Q: What does HSE06@PBE give for a 2D sheet of In3SSe2 (+1.5% biaxial strain in its plane)?
A: The computed energy band gap is 2.02 eV.

Q: What does DFT-PBEsol give for ordered NaTa0.5Nb0.5O3 in R3, No. 146?
A: The ΔH_f is -2.65 eV atom⁻¹.

Q: What does DFT-PBEsol give for K3O12W4 in Im-3m, No. 229?
A: The computed energy band gap is 0.00 eV.

Task: estimate the PET-OMat-S (machine-learned potential) result for CSi7 in P-43m, No. 215 (-0.8% biaxial strain in the (111) plane).
Answer: E_strained − E_unstrained 1.678 meV per atom and average in-plane normal stress (+ tensile, − compressive) -1.921 GPa

Q: What does DFT-PBE give for ordered Cs0.75Rb0.25F in Cmmm, No. 65 (-0.75% uniaxial strain along [100])?
A: The volume is 27.4 Å3/atom.

Task: estimate the hybrid DFT (HSE06) result for Ga2InB3Sb6 in R3 (at 3 GPa).
Answer: computed energy band gap 0.00 eV

Q: What does DFT (r2SCAN) give for CuInSe2 in P-4m2, No. 115?
A: The computed energy band gap is 0.00 eV.
Measurements on CuInSe2 (chalcopyrite, I-42d) find a band gap of 1.04 eV (single crystal, 300 K, spectroscopic ellipsometry).

Task: estimate the PET-OMat-S (machine-learned potential) result for ordered Si1.5Ge0.5C in Imm2, No. 44 (-4.5% biaxial strain in the (001) plane).
Answer: volume 12.6 Å3/atom

Task: estimate the rigid-ion Morse (force field) result for a 2D sheet of NiO (+1.6% uniaxial strain in its plane, at right angles to a shortest lattice vector).
Answer: E_strained − E_unstrained 3.788 meV per atom and uniaxial stress (tension positive) 1.874 N/m

Q: What does DFT-PBEsol give for Al2As3In4N3 in Pmm2, No. 25 (-3% biaxial strain in the (001) plane, other dimensions held)?
A: The near-Fermi-level density of states (DOS, window half-width ≈ 0.4 eV) is 0.184 states/eV per atom and the average in-plane normal stress (+ tensile, − compressive) is -6.991 GPa.

Task: estimate the MACE-MPA-0 (machine-learned potential) result for ordered PbHf0.5Zr0.5O3 in P4/mmm, No. 123 (remark: without LO-TO splitting).
Answer: highest Γ-point phonon frequency 740 cm⁻¹

Task: estimate the PET-OMAD-S+D3(BJ) (machine-learned potential) result for ordered MoS1.5Te0.5 in P3m1, No. 156 (+3% uniaxial strain along [0001]).
Answer: E_strained − E_unstrained 4.003 meV per atom and stress along the uniaxial loading direction (positive for tension) 2.305 GPa

Q: What does DFT (LDA) give for ordered NbWS0.5Se3.5 in P3m1, No. 156 (at 8 GPa)?
A: The near-Fermi-level density of states (DOS, window half-width ≈ 0.4 eV) is 0.386 states/eV per atom.

Q: What does DFT-PBE give for ordered Cd0.5Zn0.5S in Pmn21, No. 31?
A: The computed energy band gap is 1.39 eV.

Q: What does DFT-PBEsol give for cubic O3SrTi in Pm-3m, No. 221 (+1.6% biaxial strain in the (110) plane)?
A: The theoretical density is 5.041 g/cm3, the mean nearest-neighbour distance is 2.114 angstrom, the distance from oxygen to the closest atom in its first coordination shell is 1.954 angstrom, the d_max from O to its first coordination shell is 1.979 angstrom and the ε_⊥ (normal to the (110) plane) is -0.985 %.
In experiments on unstrained O3SrTi (Pm-3m), the density is 5.1 g/cm³.

Task: estimate the DFT (r2SCAN) result for ordered Sn0.5Si0.5O2 in C2221, No. 20.
Answer: conduction-band effective mass 0.54 m_0

Task: estimate the DFT (r2SCAN) result for FeGe2O7Sr2 in P-421m, No. 113.
Answer: largest single-site spin moment (m_max) 3.600 μB

Q: What does DFT (r2SCAN) give for Mn4GaAlB4 in C2/m?
A: The near-Fermi-level density of states (DOS, window half-width ≈ 0.2 eV) is 0.622 states/eV per atom, the spin polarisation of the electronic states near the Fermi level is -39.93 % and the largest single-site spin moment (m_max) is 2.374 μB.

Q: What does DFT-PBE give for C2MoSi in P3m1, No. 156?
A: The bulk modulus B_0 is 212 GPa.

Q: What does DFT-PBEsol give for RhAgCuAl in F-43m?
A: The volume is 14.0 Å3/atom.

Task: estimate the DFT-PBEsol result for GaAlAs2 in R3m (-2.4% biaxial strain in the (0001) plane, other dimensions held) (remark: doubtful).
Answer: average electronic part of the relative permittivity 11.09 and direction-averaged n(0) 3.330

Task: estimate the DFT-PBE result for ordered InGa0.5Al0.5Se3 in P-6m2, No. 187.
Answer: lowest zone-center optical phonon frequency (negative if imaginary) -119.9 cm⁻¹

Task: estimate the MACE-MPA-0 (machine-learned potential) result for In2Ga2SeTe3 in Fmm2 (at 1.5 GPa).
Answer: volume 28.9 Å3/atom

Q: What does SevenNet-l3i5 (machine-learned potential) give for KBa4Sb3O in I4/mcm (-1.5% biaxial strain in the (010) plane)?
A: The volume is 36.8 Å3/atom.